Simulation summary

| Crystal | Symmetry | Theory | Mean plasma frequency [eV] | experimental value |
|---|---|---|---|---|
| WCoP | Pnma | r2SCAN, from the Fermi surface | 2.61 | - |
| trigonal LiB2C2 | P-3m1 | r2SCAN+rVV10, from the Fermi surface | 6.16 | - |
| LuAuGe | P63mc | r2SCAN, from the Fermi surface | 1.33 | - |
| tetragonal Zr3Ga | I-4 | PBE, from the Fermi surface | 1.12 | - |
| 1T-tantalum disulfide | P-3m1 | r2SCAN, from the Fermi surface | 4.81 | TaS2 (P63/mmc): plasma energy 2.98 eV (single crystal, in the basal plane, in-plane reflectivity) |
| monoclinic Ba2N2Cl | C2/c | r2SCAN+rVV10, from the Fermi surface | 2.45 | - |
| tetragonal TaNbSe | P4/nmm | r2SCAN+D4, from the Fermi surface | 3.07 | - |
| Sc4Se4S | I4/m | r2SCAN, from the Fermi surface | 3.59 | - |
| orthorhombic MgCd | Pmma | r2SCAN, from the Fermi surface | 6.74 | - |
| orthorhombic Mo2CoB4 | Immm | r2SCAN, from the Fermi surface | 3.00 | - |
| trigonal cobalt ditelluride | P-3m1 | r2SCAN+rVV10, from the Fermi surface | 4.62 | - |
| trigonal LiMnTe2 | P3m1 | r2SCAN, from the Fermi surface | 2.72 | - |
| orthorhombic SrPtSn | Pnma | r2SCAN+rVV10, from the Fermi surface | 3.46 | - |
| Sc4CI5 | C2/m | r2SCAN+rVV10, from the Fermi surface | 1.55 | - |
| orthorhombic VMn2B4 | Immm | r2SCAN, from the Fermi surface | 3.96 | - |
| tetragonal NaAl5Ge | P4/nmm | r2SCAN+rVV10, from the Fermi surface | 6.37 | - |